Calculated properties

orthorhombic TiHfGe2Si2 (F222), (110) slab, 8.6 Å film / optB88-vdW / work function Φ 4.00 eV
ordered Ta0.25Nb0.75Ru, (010)-oriented film, about 12 Å thick (on the ordered crystal's own axes), with Ti for the outermost Nb / DFT (r2SCAN) / DOS within ~0.2 eV of EF 0.976 states/eV per atom
CdCl2 (R-3m), sheet, 3 layers / HSE06+D3(BJ) / theoretical E_gap 5.10 eV; vs experiment: bulk CdCl2 (R-3m): band gap = 6.4 eV (single crystal, near-normal-incidence reflectance)
theta-Al2O3 (C2/m), (100) slab, 11.5 Å film / PBEsol+D3(BJ) / theoretical minimum direct band gap 4.384 eV; vs experiment: bulk Al2O3 (α, R-3c): band gap = 8.8 eV (300 K)
1T-SnSe2 (P-3m1) / MS2 / effective mass of electrons 0.33 m₀; vs experiment: electron mass = 0.4 m_e (trigonal)
Ni2GeSi (P21/m), (010) surface, 3.4 Å film / DFT (r2SCAN) / theoretical E_gap 0.00 eV
orthorhombic ordered Ta0.5Nb0.5C (Pmma), Nb_Ta (q = 0), 32-atom cell / DFT-PBEsol / average nearest-neighbor outward relaxation at the defect site 0.005 Å / maximum host-atom displacement 0.005 Å
HfZr2N3 (I4/mmm), (110) surface, 4.5 Å film / DFT-PBEsol / surface energy γ 1.68 J m-2
Si, (111) slab, 15.8 Å film, hydrogen-capped / GLLB-SC / theoretical E_gap 1.54 eV; vs experiment: bulk Si (Fd-3m): band gap = 1.11 eV (300 K)
Al4Sb3N (P-43m) / DFT-PBEsol / DOS within ~0.4 eV of EF 0.372 states/eV per atom
cotunnite-type PbF2, (010) slab, 3.9 Å film / DFT-PBEsol / valence band maximum below the vacuum level 6.84 eV
FeNiB2 (Pmc21), (010) surface, 3.9 Å film / DFT (r2SCAN) / work function Φ 5.12 eV
cubic Ti4C3N (Pm-3m), vanadium dopant on a Ti site (next to 4 C and 2 N), 1 in 16 / PET-OMat-S (machine-learned potential) / substitution energy 1.13 eV
monoclinic TiGe2O6 (C2) / DFT-PBEsol / unit cell dimension a 9.522 Å / unit-cell parameter b 4.987 Å / c 5.778 Å / density 3.500 g/cm³ / avg. NN distance rNN 1.754 Å / β (conventional cell) 91.48 deg
orthorhombic WTa2Si6 (C222), (001) slab, 13.1 Å film / DFT-PBE / work function Φ 4.07 eV
orthorhombic TlYGe (Cmcm), (010) slab, 10.3 Å film / PET-OMat-S (machine-learned potential) / surface energy γ 0.90 J m-2
NaOH, P_O in a sheet, 25% P / revTPSS / total spin magnetic moment of the cell 1 Bohr magnetons / maximum site-projected spin moment 0.383 Bohr magnetons
trigonal AlGaPAs (P3m1), P_As (q = 0), 36-atom cell, from the pure elements / WC (remark: doubtful: it includes the strain energy of another functional's geometry) / ΔEf -0.32 eV
trigonal Mg3HgS2Se2 (P3m1), (11-20) slab, 4.1 Å film / DFT (r2SCAN) / surface energy γ 0.28 J m-2
monoclinic TiWTa4C6 (C2/m) / DFT-PBE / E_f -0.60 eV per atom
HfTiB2 (Pmn21) / r2SCAN+SOC (remark: doubtful: it includes the strain energy of another functional's geometry) / E_f -0.81 eV per atom
low cristobalite (SiO2) / DFT-PBE (remark: doubtful: it includes the strain energy of another functional's geometry) / E_f -2.79 eV per atom; vs experiment: formation enthalpy = -909.5 kJ/mol, or -3.142 eV/atom (α-cristobalite, 298 K)
orthorhombic InPtLaSi2 (Pmm2), Ge_Si (site 3 of 4), 12.5% Ge / DFT-PBE / unit cell dimension a 4.438 Å / unit-cell parameter b 4.494 Å / c 10.45 Å / ⟨dNN⟩ (dopant site, 5-fold coordination) 2.685 Å / lattice volume change on a per-atom basis 0.944 %
CsCl-type LaHg (Pm-3m) / revPBE (remark: doubtful) / DOS within ~0.4 eV of EF 1.103 states/eV per atom
CaHgF4 (Cmmm), (100) surface, 10.9 Å film / PBE+D3 / theoretical minimum direct band gap 2.152 eV
rhombohedral NiCoSi4 (R-3m), Au_Ni, 1 in 4 / DFT (r2SCAN) (remark: doubtful: it includes the strain energy of another functional's geometry) / substitution energy 2.50 eV
monoclinic NiPdTe2Se2 (P2/m), In_Pd, 1 in 4 / DFT-PBE / DOS within ~0.4 eV of EF 0.516 states/eV per atom
Nb2C, (10-10) film, about 11 Å thick, with W for the outermost Nb / DFT-PBEsol / DOS within ~0.2 eV of EF 0.610 states/eV per atom
orthorhombic TiSi (Cmmm) / PW91 / cell volume per atom 14.8 Å3/atom
tetragonal In3P2As (I4/mmm) / DFT (r2SCAN) / unit cell dimension a 3.935 Å / c 16.68 Å / density 6.188 g/cm³ / avg. NN distance rNN 2.741 Å / minimum nearest-neighbour distance 2.721 Å
cubic ordered PbTe0.75S0.25 (Pm-3m) / PW91 (remark: doubtful: it includes the strain energy of another functional's geometry) / formation energy referenced to the Fm-3m phases of PbS and PbTe 56.56 meV per atom
trigonal Mo4S4Se3Te (P3m1), Bi_Mo (site 1 of 4), 1 in 12 / PBE+D3(BJ) / substitution energy 4.43 eV